LDA gives rhombohedral LiBiTiSnO₆ (space group R3) (2/2 SL) a computed bandgap of 2.1 eV.
LDA gives monoclinic ordered Sn₀.₅Ge₀.₅Te₀.₅Se₀.₅ (space group Pm) a computed bandgap of 0.3 eV.
LDA predicts that a sheet of NbNBr (bilayer, 180° twist, Br on top of N) has a computed bandgap of 0.0 eV.
r2SCAN gives a sheet of InScSTe2 (two layers, turned 180°, S over a deeper Te) a computed bandgap of 0.5 eV.
HSE06@PBE gives orthorhombic SnS (space group Pnma) a computed bandgap of 1.2 eV. Experiment gives it a band gap of 1.01 eV (powder, diffuse reflectance spectroscopy).
MS2 gives antifluorite Mg₂Si a computed bandgap of 0.5 eV. When it is measured, the band gap is 0.77 eV (extrapolated to 0 K).
PBEsol predicts that MgCdSeS (space group I212121) (1 + 1 superlattice) has a computed bandgap of 1.7 eV.
PBE0 predicts that tetragonal ordered Cd₀.₂₅Mg₀.₂₅Zn₀.₅S (space group P-42m) has a computed bandgap of 3.8 eV.
HSE03 gives tetragonal ordered EuSe₀.₂₅S₀.₂₅Te₀.₅ (space group P4/mmm) (1/1 SL) a computed bandgap of 0.0 eV.
PBE predicts that orthorhombic ordered Ga₀.₅Al₀.₅As₀.₅P₀.₅ (space group Pmm2) (1/1 SL) has a computed bandgap of 1.2 eV.
GLLB-SC predicts that ZnCdSe2 (space group P3m1) has a computed bandgap of 1.4 eV. In the lab, ZnCdSe2 (alloy, F-43m) shows a band gap of 2.1 eV (experimental value quoted from Adachi's 2009 compilation).
HSEsol gives a sheet of PbSb₂Te₄ (bilayer, 0° twist, Te atop Te) a computed bandgap of 0.9 eV.
LDA (VWN) gives rhombohedral PdBrCl (space group R3m) (1/1 SL) a computed bandgap of 0.0 eV.
GW (G0W0@PBE) predicts that InGaN2 (space group Cm) has a computed bandgap of 0.8 eV. Experiment gives In0.5Ga0.5N (alloy, wurtzite, P63mc) a band gap of 1.75 eV (film, 295 K, optical absorption).
PBE gives trigonal Ga₃SbAs₂ (space group P3m1) a computed bandgap of 0.0 eV.
PBE predicts that LaGaO3 (space group Pm-3m) has a computed bandgap of 3.4 eV. When LaGaO3 (orthorhombic perovskite, Pnma) is measured, the band gap is 4.4 eV.
HSEsol predicts that a sheet of InGaSeTe (two layers, turned 180°, Te over Se) has a computed bandgap of 1.8 eV.
HSE06@PBE predicts that a sheet of ordered AlTe₀.₅Se₀.₅ (bilayer, one layer rotated by 180°, Se at the hollow site) has a computed bandgap of 2.0 eV.
GW (G0W0@LDA) predicts that monoclinic ordered SnS₀.₅Te₀.₅ (space group Pm) has a computed bandgap of 0.5 eV.
r2SCAN predicts that HfTiTaNbN4 (space group P2/m) (1 + 1 superlattice) has a computed bandgap of 0.0 eV.
GW (G0W0@PBE) predicts that trigonal ordered Al₀.₅Ga₀.₅As (space group P3m1) (1/1 SL) has a computed bandgap of 1.5 eV.
GFN1-xTB (tight binding) predicts that trigonal NbMoSe₂S₂ (space group P3m1) (2/2 SL) has a computed bandgap of 0.0 eV.
PBEsol predicts that InGaB2P2Sb2 (space group P3m1) (1 + 1 superlattice) has a computed bandgap of 0.2 eV.
r2SCAN+D3(BJ) predicts that rhombohedral ordered K₀.₂₅Na₀.₂₅Li₀.₅Cl₀.₅I₀.₅ (space group R3m) (1/1 SL) has a computed bandgap of 4.1 eV.
HSE06@PBE gives InAlGaN3 (space group Pmm2) (2 + 2 superlattice) a computed bandgap of 2.2 eV.
PBE predicts that Ga2AlInP4 (space group P-42m) (1 + 1 superlattice) has a computed bandgap of 1.3 eV.
r2SCAN predicts that monoclinic NaAgIn₂Se₄ (space group Pc) (2/2 SL) has a computed bandgap of 0.9 eV.
PBE gives TmFe2SiGe (space group I4mm) (1 + 1 superlattice) a computed bandgap of 0.0 eV.
LDA gives a sheet of Bi₂Te₂S (bilayer, 0° twist, Te atop Te) a computed bandgap of 0.7 eV.
GW (G0W0@PBE) gives AlN a computed bandgap of 5.6 eV. In experiments on it, the band gap is 6.0 eV (wurtzite, 300 K).
HSE06@PBE gives a sheet of GaTe (bilayer, 180° twist, Te on top of Ga) a computed bandgap of 1.3 eV.
LDA gives a sheet of BiSbSeTe₂ (bilayer, 180° twist, Te on top of Se) a computed bandgap of 0.3 eV.